{"formula": "Mg2MoAs2F", "sg": "P-6m2", "xc": "DFT (PBE)", "formation energy [eV/atom]": -0.88}
{"formula": "HfZrNb2S8", "sg": "C2/m", "xc": "r2SCAN meta-GGA", "formation energy [eV/atom]": -1.47}
{"formula": "WAl", "sg": "P4/mmm", "xc": "DFT (PBE)", "remark": "doubtful: the cell is unstable against strain in DFT", "elastic constant C11 [GPa]": 426.0, "elastic constant C12 [GPa]": 69.98, "elastic constant C13 [GPa]": 115.9, "elastic constant C33 [GPa]": 302.6, "elastic constant C44 [GPa]": 78.98}
{"formula": "CuTaO3", "sg": "Cmcm", "xc": "DFT (PBE)", "formation energy [eV/atom]": -1.96}
{"formula": "Ru3Sn2", "sg": "R-3m", "xc": "DFT (PBEsol)", "formation energy [eV/atom]": 0.06}
{"formula": "Ta2Mo2O11", "sg": "R-3m", "xc": "PBE+D3(BJ)", "mean electron effective mass [m_e]": 0.71}
{"formula": "rock-salt YS", "sg": "Fm-3m", "xc": "r2SCAN meta-GGA", "volume [Å³/atom]": 21.1, "lab value": "volume = 20.65 Å³/atom (diffraction)"}
{"formula": "Au2Cu", "sg": "P-3m1", "case": "+0.75% (0001) biaxial strain", "xc": "DFT (PBEsol)", "density of states within about 0.2 eV of the Fermi level [states/eV per atom]": 0.295, "mean Fermi velocity [10⁵ m/s]": 11.09}
{"formula": "Li2ZnZrH8", "sg": "P-1", "case": "at 5 gigapascals", "xc": "PBE0", "calculated smallest direct gap [eV]": 3.738}
{"formula": "SrPbTi2O6", "sg": "P4/mmm", "case": "-2% biaxial strain in the (001) plane", "xc": "r2SCAN meta-GGA", "hole mass (harmonic mean over directions) [m_e]": 0.781, "energy relative to the unstrained cell [meV/atom]": 12.32, "mean in-plane stress, positive in tension [GPa]": -8.210}
{"formula": "defect chalcopyrite CdAl2S4", "xc": "SCAN", "formation energy [eV/atom]": -1.18}
{"formula": "HgZnS2", "sg": "P3m1", "xc": "PET-OMat-S+D3(BJ) (machine-learned potential)", "remark": "without LO-TO splitting", "highest zone-center phonon frequency [cm-1]": 335}
{"formula": "MnPtNi6", "sg": "P4/mmm", "xc": "WC", "density of states within about 0.2 eV of the Fermi level [states/eV per atom]": 1.437, "spin polarisation near the Fermi level [%]": -52.05, "largest spin moment on one atom [μB]": 3.389}
{"formula": "Ge3Si3N8", "sg": "Cc", "case": "-0.75% (001) biaxial strain", "xc": "DFT (PBE)", "longest distance from Si to its first shell of neighbours [Å]": 1.774, "strain normal to the (001) plane [%]": 0.458}
{"formula": "Fe2CoAu", "sg": "P4/mmm", "case": "-4.5% (110) biaxial strain", "xc": "DFT (PBE)", "density of states within about 0.2 eV of the Fermi level [states/eV per atom]": 0.861, "mean Fermi velocity [10⁵ m/s]": 2.956, "spin polarisation near the Fermi level [%]": -63.52, "largest spin moment on one atom [μB]": 2.634, "energy relative to the unstrained cell [meV/atom]": 64.15, "mean in-plane stress, positive in tension [GPa]": -19.09}
{"formula": "Fe2Si3", "sg": "P-4c2", "case": "+1.5% strain along [100], no Poisson relaxation", "xc": "PET-OMAD-S (machine-learned potential)", "remark": "doubtful", "energy relative to the unstrained cell [meV/atom]": 1.547, "uniaxial stress, positive in tension [GPa]": 4.332}
{"formula": "Ti4CdSnC2", "sg": "P-6m2", "case": "(0001) in-plane biaxial strain of +2.4%, no out-of-plane cell relaxation", "xc": "DFT (PBE)", "density of states within about 0.2 eV of the Fermi level [states/eV per atom]": 0.424}
{"formula": "YAlO3", "sg": "R32", "xc": "DFT (PBE)", "calculated smallest direct gap [eV]": 4.251}
{"formula": "PbCdTe2", "sg": "P3m1", "case": "at 1 gigapascals", "xc": "HSE06 hybrid DFT", "calculated smallest direct gap [eV]": 1.842}
{"formula": "Bi2S3", "case": "two-dimensional (2D) nanosheet, in-plane ε_xx = ε_yy = -2%", "xc": "GLLB-SC", "calculated smallest direct gap [eV]": 2.616}
{"formula": "wurtzite GaP", "sg": "P63mc", "xc": "TASK", "mean electron effective mass [m_e]": 0.20, "lab value": "GaP (zincblende, F-43m): electron mass = 0.35 m_e (X minimum)"}
{"formula": "W3Ag", "sg": "R-3m", "xc": "DFT (PBEsol)", "remark": "doubtful", "Drude plasma energy (mean over directions) [eV]": 5.360, "Drude plasma energy (along c) [eV]": 5.331}
{"formula": "L12 Pd3Fe", "case": "-1.2% (001) biaxial strain", "xc": "DFT (PBE)", "net magnetic moment [μB/atom]": 1.07, "lab value": "unstrained Pd3Fe (Cu3Au type, Pm-3m): saturation moment per atom = 1 μB (approximate value)"}
{"formula": "BaSrCl4", "sg": "P4/mmm", "xc": "TPSS", "remark": "doubtful", "hole mass (harmonic mean over directions) [m_e]": 1.166}